{"compound": "anatase (TiO2)", "system": "+3% biaxial strain in the (001) plane, other dimensions held", "observed": "unstrained TiO2 (anatase, I41/amd): highest zone-centre phonon = 639 cm⁻¹ (powder, Raman)", "method": "DFT (r2SCAN)", "remark": "without LO-TO splitting", "top zone-centre optical mode [1/cm]": 558}
{"compound": "rock-salt GeC", "space_group": "Fm-3m", "system": "+1.5% biaxial strain in the (001) plane", "method": "DFT (r2SCAN)", "remark": "without LO-TO splitting", "top zone-centre optical mode [1/cm]": 274}
{"compound": "Ti2ScKO6", "space_group": "Amm2", "method": "SevenNet-0 (machine-learned potential)", "remark": "without LO-TO splitting", "top zone-centre optical mode [1/cm]": 744}
{"compound": "InBAs2", "space_group": "R3m", "method": "DFT (PBEsol)", "remark": "without LO-TO splitting", "top zone-centre optical mode [1/cm]": 619}